{"compound": "L1₂-ordered AgPt3", "method": "PET-OMat-S (machine-learned potential)", "V/N [A^3/atom]": 16.0, "experimental value": "volume = 14.83 Å³/atom (diffraction)"}